{"compound": "LuBiO2Cl2", "space_group": "Amm2", "method": "HSE06", "calculated electronic band gap [eV]": 3.49}
{"compound": "yttrium sesquitelluride", "space_group": "Pnma, no. 62", "method": "HSE06", "calculated electronic band gap [eV]": 0.87}
{"compound": "W2TeSeI2", "space_group": "Imm2, no. 44", "method": "r2SCAN", "calculated electronic band gap [eV]": 1.14}
{"compound": "ScNa3O3", "space_group": "C2/m, no. 12", "method": "r2SCAN", "calculated electronic band gap [eV]": 3.16}
{"compound": "AgBS3", "space_group": "P21/c, no. 14", "method": "DD-r²SCANH with spin-orbit coupling", "calculated electronic band gap [eV]": 2.83}
{"compound": "ZrNbCH", "space_group": "P-3m1, no. 164", "method": "PBE", "calculated electronic band gap [eV]": 0.00}
{"compound": "stannite ZnCu2GeTe4", "method": "HSE06", "calculated electronic band gap [eV]": 0.50}
{"compound": "RbBS2", "space_group": "R-3c, no. 167", "method": "HSE06", "calculated electronic band gap [eV]": 3.86}
{"compound": "vacancy-ordered double perovskite rubidium hexabromostannate", "space_group": "Fm-3m, no. 225", "method": "an optimally tuned hybrid with spin-orbit coupling", "calculated electronic band gap [eV]": 3.27}
{"compound": "sulvanite-type copper tantalum selenide", "expt.": "band gap 2.43 eV (powder, optical absorption)", "method": "r²SCANh", "calculated electronic band gap [eV]": 2.42}
{"compound": "SnLi2TeO6", "space_group": "Pnn2, no. 34", "expt.": "band gap 4.0 eV", "method": "HSE06", "calculated electronic band gap [eV]": 4.21}
{"compound": "BiSI", "space_group": "F-43m", "expt.": "BiSI (Pnma): band gap 1.59 eV", "method": "DD-r²SCANH with spin-orbit coupling", "calculated electronic band gap [eV]": 1.88}
{"compound": "BiPbS2F", "space_group": "P4/nmm, no. 129", "method": "HSE06", "calculated electronic band gap [eV]": 1.46}
{"compound": "SnZrTe", "space_group": "P4/nmm, no. 129", "method": "HSEsol", "calculated electronic band gap [eV]": 0.00}
{"compound": "lithium gallium telluride", "space_group": "P-42c, no. 112", "expt.": "LiGaTe2 (chalcopyrite, I-42d): band gap 2.31 eV", "method": "HSE06", "calculated electronic band gap [eV]": 1.46}
{"compound": "rubidium peroxide", "space_group": "Pnma, no. 62", "method": "HSE06", "calculated electronic band gap [eV]": 3.98}
{"compound": "Ir2CrMnO5F3", "space_group": "Pmn21, no. 31", "method": "r2SCAN", "calculated electronic band gap [eV]": 0.00}
{"compound": "Tl4Cu2Fe4O9", "space_group": "P-1", "method": "r²SCAN+rVV10", "calculated electronic band gap [eV]": 1.73}
{"compound": "CsCl-type cesium iodide", "expt.": "band gap 6.2 eV", "method": "DD-r²SCANH with spin-orbit coupling", "calculated electronic band gap [eV]": 6.13}
{"compound": "SrKAs", "space_group": "P4/nmm, no. 129", "method": "HSE06", "calculated electronic band gap [eV]": 1.54}
{"compound": "Bi2LuLiK2", "space_group": "P-4m2, no. 115", "method": "r²SCAN+rVV10", "calculated electronic band gap [eV]": 1.64}
{"compound": "MnSrO2", "space_group": "P63mc, no. 186", "method": "r2SCAN", "calculated electronic band gap [eV]": 1.85}
{"compound": "Na3AlB2O6", "space_group": "P-1, no. 2", "method": "HSE06", "calculated electronic band gap [eV]": 5.47}
{"compound": "ThYTeBr5", "space_group": "Pm, no. 6", "method": "HSE06", "calculated electronic band gap [eV]": 2.54}